Calculated properties

Calculations on the strontium zinc oxide SrZn2O3 (space group Immm) with DFT (PBEsol) yield a calculated band gap of 1.3 eV.
Calculations on In4Al2PAs5 (space group P3m1) with GAM (remark: doubtful: the gap is so narrow that the bands may be crossed or inverted) yield a calculated band gap of 0.1 eV.
Calculations on Cs2Rb2AgAuP2 (space group C2) with DFT (PBEsol) yield a calculated band gap of 0.9 eV.
Calculations on β-As2Te3 (space group R-3m) (+0.8% axial strain in the [0001] direction) with HSE06+D3 yield a calculated band gap of 0.4 eV. Experimentally, unstrained As2Te3 (C2/m) has a band gap of 1.0 eV (298 K).
With DFT (r2SCAN), we obtain for the sodium nickel oxide Na2NiO2 (space group Immm) (biaxially strained by -1% in the (100) plane) a calculated band gap of 1.2 eV.
Calculations on beta-Nb2C ([11-20]–[1-100] shear strain: +3.38%) with WC yield a calculated band gap of 0.0 eV. In the lab, unstrained NbC0.5 (alloy, orthorhombic) shows a band gap of 0 eV (a metal, no gap).
With DD-r²SCANH, we obtain for I2Br (space group C2) (-1% uniaxial strain along [100]) (remark: doubtful: differences from other cells or methods may come from unequal k-meshes, smearings or other settings) a calculated band gap of 2.2 eV.
Calculations on the niobium titanium molybdenum oxide NbTiMoO6 (space group P3m1) with hybrid DFT (HSE06) yield a calculated band gap of 0.0 eV.
With SCAN, we obtain for the magnesium zirconium lead oxide Mg2ZrPbO6 (space group R3) (+3% (0001) biaxial strain, out-of-plane dimension fixed) a calculated band gap of 2.3 eV.
Calculations on Al5PAs3Sb (space group Imm2) (lattice fixed to that of Ga5PAs3Sb) with hybrid DFT (HSE06) yield a calculated band gap of 1.7 eV.
With DFT (PBEsol), we obtain for ordered GaP0.875Sb0.125 (space group I-42m) a calculated band gap of 1.1 eV.
With HSE06+D3, we obtain for IBr3 (space group P-1) (at 3 GPa) a calculated band gap of 1.8 eV.
Calculations on Cs3MoO3F3 (space group R3) with HSEsol yield a calculated band gap of 5.6 eV.
Calculations on intermetallic Ru2AgCu3 (space group Amm2) (-1.5% axial strain in the [001] direction) with hybrid DFT (HSE06) yield a calculated band gap of 0.0 eV.
Calculations on intermetallic Mn6NiBi2 (space group P-62m) with DFT (r2SCAN) (remark: not the ground state; doubtful: it relaxed to a cell whose proportions differ from the given one's by over 8%) yield a calculated band gap of 0.0 eV.
With PBEsol+D3(BJ), we obtain for the lead cadmium sulfide PbCd3S4 (space group Cc) a calculated band gap of 1.1 eV.
Calculations on the copper zinc tin sulfide Cu2ZnSnS4 (space group Fmm2) with PBE0-1/3 yield a calculated band gap of 2.5 eV.
Calculations on delafossite AgScO2 (space group R-3m) with DFT (r2SCAN) yield a calculated band gap of 2.5 eV. As measured, it has an optical gap of 3.8 eV (powder, diffuse reflectance).
With hybrid DFT (HSE06), we obtain for TaMn4Al3 (space group P4/mmm) a calculated band gap of 0.0 eV.
With HSE06+D3(BJ), we obtain for Cu3BiO4 (space group P63/mmc) a calculated band gap of 0.0 eV.
Calculations on the magnesium vanadium oxide MgVO3 (space group R-3) ((10-10)-layered antiferromagnetic order) with DFT (r2SCAN) yield a calculated band gap of 0.9 eV.
Calculations on Ga5Al3NSb7 (space group Pmm2) with DFT (r2SCAN) yield a calculated band gap of 0.0 eV.
With DFT (r2SCAN), we obtain for intermetallic PtCo2PdNi4 (space group P-4m2) a calculated band gap of 0.0 eV.
Calculations on intermetallic Co2Cu7Sn3 (space group P3m1) with DFT (r2SCAN) yield a calculated band gap of 0.0 eV.
With sX-LDA, we obtain for the scandium indium telluride Sc2InTe (space group P63/mmc) (lattice fixed to that of Sc2InSe) a calculated band gap of 0.0 eV.
With RS-DDH, we obtain for C3H3IN2O3 (space group P21/m) a calculated band gap of 5.4 eV.
Calculations on intermetallic Mg2Mo4NiRh5 (space group I4/mmm) (biaxially strained by +2% in the (001) plane) with GAM yield a calculated band gap of 0.0 eV.
Calculations on ScMnH5 (space group C2/c) with hybrid DFT (HSE06) (remark: doubtful: the run may have ended in a false, metastable or unconverged electronic or spin state) yield a calculated band gap of 0.0 eV.
Calculations on the titanium nickel germanide TiNiGe (space group P-62m) (biaxially strained by -1.6% in the (10-10) plane) with DFT (PBEsol) yield a calculated band gap of 0.0 eV.
With DFT (r2SCAN), we obtain for GeC (space group R3m) (lattice fixed to that of SiC) a calculated band gap of 2.4 eV.
Calculations on Gd3O2F4 (space group I4/mmm) with hybrid DFT (HSE06) yield a calculated band gap of 0.0 eV.
Calculations on In3Na2TiO6 (space group C2/m) with EV93 (remark: doubtful: the gap is so narrow that the bands may be crossed or inverted) yield a calculated band gap of 0.1 eV.